Simulation summary

PBE+U run on Co5CrO8 (space group R-3m) finished: largest on-site spin moment = 2.900 Bohr magnetons
DFT-PBEsol run on hexagonal gadolinium sesquioxide (space group P-3m1), +1% isotropic strain within the (0001) plane finished: largest on-site spin moment = 6.778 Bohr magnetons, strain energy E_s = 2.134 meV/atom, mean in-plane normal stress in the tension-positive convention = 2.637 GPa
DFT-PBE run on tetragonal SrMnBi2 (space group I-4m2), +1.5% [110] uniaxial strain finished: largest on-site spin moment = 4.479 Bohr magnetons [measured: SrMnBi2 (I4/mmm): ordered moment = 3.75 μB (for Mn, at 10 K, by neutron diffraction, on a single crystal)]
DFT-r2SCAN run on LiNbO3-type nickel titanium trioxide, +1% isotropic strain within the (0001) plane finished: largest on-site spin moment = 1.607 Bohr magnetons, strain energy E_s = 1.944 meV/atom, mean in-plane normal stress in the tension-positive convention = 3.380 GPa [measured: unstrained NiTiO3 (trigonal, R-3): ordered moment = 2.2 μB (for Ni, 4.2 K)]